Calculated properties

In3AlGa2P3As3 (010) in Cm, No. 8, 18.3 Å film | HSE06@PBE | ionization potential 5.20 eV
PbPTe3, As substituting for P (As_{P}) in a sheet, 1 in 6 | HSE06@PBE | ionization potential 5.50 eV
Sc3GaN4 (100) in I4/mmm, No. 139, 4.5 Å film | DFT-r2SCAN | ionization potential 3.85 eV
wurtzite aluminum arsenide (11-20) in P63mc, No. 186, 4.0 Å film | DFT-r2SCAN | ionization potential 5.96 eV [experiment: AlAs (F-43m): ionisation energy = 6 eV]
β-Sn3N4 in P63/m, (0001) surface, 8.7 Å film | SCAN | ionization potential 5.92 eV [experiment: Sn3N4 (Fd-3m): ionisation energy = 5.9 eV (film)]
hafnium germanate (100) in I-4m2, No. 119, 3.8 Å film | DFT-PBE | ionization potential 7.62 eV
scheelite-type NaO4I (001) in I41/a, No. 88, 11.7 Å film | SCAN | ionization potential 8.68 eV
BiSbS3, ultrathin sheet | PBE+D3(BJ) (remark: doubtful) | ionization potential 5.69 eV